{"formula": "calcium oxide", "xc": "DFT (PBEsol)", "calculated band-gap energy [eV]": 3.55, "lab value": "band gap = 6.9 eV (direct, optical)"}
{"formula": "beta-SnS", "sg": "Cmcm", "case": "+2% biaxial strain in the (010) plane", "xc": "evGW@r2SCAN", "calculated band-gap energy [eV]": 1.28, "lab value": "unstrained SnS (Pnma): band gap = 1.06 eV (single crystal, XPS and inverse photoemission)"}
{"formula": "monoclinic Mg2HgZnS4", "sg": "Cm", "xc": "DFT (PBEsol)", "calculated band-gap energy [eV]": 1.33}
{"formula": "triclinic C7H3ClN2O2", "sg": "P-1", "case": "at 6 GPa", "xc": "rVV10", "calculated band-gap energy [eV]": 2.09}
{"formula": "MgSn2ZnO4", "sg": "Pmm2", "xc": "HSE06 hybrid DFT", "calculated band-gap energy [eV]": 0.54}
{"formula": "monoclinic Ga2AlP3", "sg": "Cm", "case": "at 2 GPa", "xc": "HSE06@PBE", "calculated band-gap energy [eV]": 2.20}
{"formula": "triclinic C22H24S2", "sg": "P-1", "xc": "GW (G0W0@r2SCAN)", "calculated band-gap energy [eV]": 4.63}
{"formula": "rutile-type palladium(II) fluoride", "sg": "P42/mnm", "xc": "HSE06 hybrid DFT", "remark": "doubtful: a missing or small moment may come from starting with too little spin, or none", "calculated band-gap energy [eV]": 0.00}
{"formula": "tetragonal Y2In3GaN6", "sg": "P4mm", "case": "at 5 GPa", "xc": "DFT (PBEsol)", "calculated band-gap energy [eV]": 0.00}
{"formula": "triclinic BaSc2Te4O12", "sg": "P-1", "xc": "DFT (PBEsol)", "calculated band-gap energy [eV]": 3.26}
{"formula": "14H-SiC", "sg": "P3m1", "xc": "HSE06 hybrid DFT", "calculated band-gap energy [eV]": 2.70, "lab value": "SiC (α (hexagonal), P63mc): band gap = 3.0 eV"}
{"formula": "tetragonal CrHfPt6", "sg": "P4/mmm", "xc": "r2SCAN meta-GGA", "calculated band-gap energy [eV]": 0.00}
{"formula": "Sr2ZrTiO6", "sg": "Fm-3m", "xc": "HSE06 hybrid DFT", "calculated band-gap energy [eV]": 4.02}
{"formula": "cubic WCu7", "sg": "Fm-3m", "case": "on the lattice of WCo7", "xc": "rVV10", "calculated band-gap energy [eV]": 0.00}
{"formula": "triclinic Li2PbMnCl6", "sg": "P-1", "case": "spins 120° spiral", "xc": "DFT (PBEsol)", "calculated band-gap energy [eV]": 2.05}
{"formula": "orthorhombic Al5Sb3Te3", "sg": "Pmm2", "case": "+1.5% biaxial strain in the (001) plane", "xc": "HSE06 hybrid DFT", "calculated band-gap energy [eV]": 1.44}
{"formula": "trigonal RbLiZrF6", "sg": "P312", "xc": "WC", "calculated band-gap energy [eV]": 7.16}
{"formula": "triclinic C10H14O4Pt", "sg": "P-1", "case": "-2.4% biaxial strain in the (001) plane, other dimensions held", "xc": "rev-vdW-DF2", "calculated band-gap energy [eV]": 2.28}
{"formula": "AuCuZn2", "sg": "Pmmn", "case": "-2.4% biaxial strain in the (001) plane", "xc": "HSEsol", "calculated band-gap energy [eV]": 0.00}
{"formula": "monoclinic YNaSn2S4", "sg": "P2/m", "xc": "HSE06 hybrid DFT", "calculated band-gap energy [eV]": 1.35}
{"formula": "monoclinic PbMgSe2", "sg": "Cm", "xc": "HSE06 hybrid DFT", "calculated band-gap energy [eV]": 1.60}
{"formula": "triclinic Ca2LaRuO6", "sg": "P-1", "xc": "DFT-LDA", "calculated band-gap energy [eV]": 0.00}
{"formula": "tetragonal iron antimonate", "sg": "I41md", "case": "spins ferromagnetic", "xc": "HSEsol", "calculated band-gap energy [eV]": 1.91}
{"formula": "hexagonal RbSc2TlSe4", "sg": "P-6m2", "case": "on the lattice of RbY2TlSe4", "xc": "HSE12s", "calculated band-gap energy [eV]": 2.09}
{"formula": "cubic Ta6PdPt", "sg": "Pm-3", "case": "-1.6% uniaxial strain along [111]", "xc": "r2SCAN meta-GGA", "calculated band-gap energy [eV]": 0.00}
{"formula": "tetragonal Ag6PNbS8", "sg": "P-4m2", "xc": "DFT-LDA", "calculated band-gap energy [eV]": 1.41}
{"formula": "tetragonal Pd5CdSb", "sg": "P4/mmm", "case": "on the lattice of Pd5InSb", "xc": "HSE06 hybrid DFT", "calculated band-gap energy [eV]": 0.00}
{"formula": "triclinic MgCu2In2S5", "sg": "P1", "xc": "HSE06 hybrid DFT", "calculated band-gap energy [eV]": 1.13}
{"formula": "Cr2Fe5Ni", "sg": "I4/mmm", "xc": "PBEsol+DMFT", "calculated band-gap energy [eV]": 0.00}
{"formula": "tetragonal La2Pd2In", "sg": "P4/mbm", "xc": "HSE06 hybrid DFT", "calculated band-gap energy [eV]": 0.00}
{"formula": "ScInGaAlSe6", "sg": "R3", "xc": "HSE06 hybrid DFT", "calculated band-gap energy [eV]": 1.87}
{"formula": "Sn3HfO8", "sg": "C222", "case": "on the lattice of Sn3GeO8", "xc": "DFT (PBEsol)", "calculated band-gap energy [eV]": 2.94}